First-principles data

Compound	Symmetry	Case	Theory	Remark	Result	experiment
Li4Ag2V3F18	No. 12	-	r2SCAN meta-GGA	-	largest spin moment on one atom 0.990 μB	-
Cs3Ni2O4	No. 22	-	r2SCAN meta-GGA	-	largest spin moment on one atom 1.690 μB	-
Lu5Fe19C6	P6/mmm	-	DFT (PBE)	-	largest spin moment on one atom 2.510 μB	-
CrMoN2	No. 164	P-3m1 chemical order, 62% hetero-pairs	r2SCAN meta-GGA	doubtful	largest spin moment on one atom 1.992 μB	-
VGaO2F2	C2/c	-	PBE+U	-	largest spin moment on one atom 1.900 μB	-
Mn4BO7	P63	-	PBE+U	-	largest spin moment on one atom 4.460 μB	-
Mn3Cr4O6F6	No. 217	-	PBE+U	-	largest spin moment on one atom 4.570 μB	-
CuNi2P2O8	No. 14	-	r2SCAN meta-GGA	-	largest spin moment on one atom 1.700 μB	-
GaFeO3	No. 148	uniaxial [1-100] strain of -3%	DFT (PBEsol)	-	largest spin moment on one atom 3.845 μB; energy relative to the unstrained cell 6.964 meV/atom; uniaxial stress, positive in tension -7.405 GPa	unstrained GaFeO3 (Pc2_1n, Pna21): ordered moment 4.5 μB (for Fe, Fe2 site)
CrTaO4	I41md	+3% biaxial strain in the (001) plane	mBJ	-	largest spin moment on one atom 2.743 μB	-
NaMnTiO4	No. 62	-	PBE+U	-	largest spin moment on one atom 3.840 μB	-
LiFeBO3	No. 9	-	r2SCAN meta-GGA	-	largest spin moment on one atom 3.630 μB	-
NaPtVF6	P42nm	-	PBE+U	-	largest spin moment on one atom 1.840 μB	-
HgV2P2O10	No. 43	-	r2SCAN meta-GGA	-	largest spin moment on one atom 1.070 μB	-
V5CoAs3	P63/mcm	-	DFT (PBE)	-	largest spin moment on one atom 0.000 μB	-
Ni20B6Sn3	No. 225	uniaxial strain ∥ [111]: +3%, transverse dimensions constant	r2SCAN meta-GGA	-	largest spin moment on one atom 0.062 μB; energy relative to the unstrained cell 9.136 meV/atom; uniaxial stress, positive in tension 9.253 GPa	-
VNbAs2Cl2	P2/m	+1% biaxial strain in the (010) plane	DFT (PBEsol)	-	largest spin moment on one atom 1.419 μB; energy relative to the unstrained cell 1.229 meV/atom; mean in-plane stress, positive in tension 1.045 GPa	-
Mn2PAsS6	-	sheet	DFT-LDA	-	largest spin moment on one atom 1.947 μB	-
TiCoCuNi	No. 99	-	DFT-LDA	-	largest spin moment on one atom 0.000 μB	-
KCr3O8	No. 12	uniaxial [001] strain of -2%	DFT (PBEsol)	-	largest spin moment on one atom 2.393 μB; energy relative to the unstrained cell 0.960 meV/atom; uniaxial stress, positive in tension -0.774 GPa	-
EuAgAs	No. 194	-	DFT (PBEsol)	-	largest spin moment on one atom 6.582 μB	-
Sn2HfRuO6	No. 123	under an applied pressure of 16 GPa	HSE06 hybrid DFT	-	largest spin moment on one atom 1.383 μB	-
Bi2FeAlO6	No. 12	under an applied pressure of 8 GPa	HSE03	doubtful: the k-mesh, or the interpolation on it, may be too coarse	largest spin moment on one atom 1.847 μB	-
CdMnTe2	Cm	+1.5% biaxial strain in the (001) plane	DFT-LDA	-	largest spin moment on one atom 4.079 μB	-
VCuI2F	No. 12	under an applied pressure of 3 GPa	WC	doubtful: differences from other cells or methods may come from unequal k-meshes, smearings or other settings	largest spin moment on one atom 2.466 μB	-
rutile FeF2	P42/mnm	+1% uniaxial strain along [001], other dimensions held	DFT (PBE)	-	largest spin moment on one atom 3.608 μB; energy relative to the unstrained cell 0.312 meV/atom; uniaxial stress, positive in tension 1.504 GPa	unstrained FeF2 (rutile, P42/mnm): ordered moment 4.05 μB (powder, for Fe, neutron diffraction)
Ca2Ti2MnO8	No. 12	-	r2SCAN meta-GGA	-	largest spin moment on one atom 2.503 μB	-
LaBiFe2O6	No. 146	-	DFT-LDA	-	largest spin moment on one atom 3.859 μB	-
NiAs-type chromium monotelluride	-	opposite spins on successive (0001) layers	DFT (PBE)	-	largest spin moment on one atom 2.946 μB	CrTe (NiAs type, P63/mmc): ordered moment 2.45 μB (for Cr)
Cs6TiVO7	Pc	-	r2SCAN meta-GGA	-	largest spin moment on one atom 0.900 μB	-
V2S3Se	-	freestanding sheet, both in-plane lattice constants changed by +2%	HSEsol	doubtful: the run may have ended in a false, metastable or unconverged electronic or spin state	largest spin moment on one atom 1.262 μB	-
K2Fe2O3	No. 199	-	r2SCAN meta-GGA	-	largest spin moment on one atom 3.480 μB	-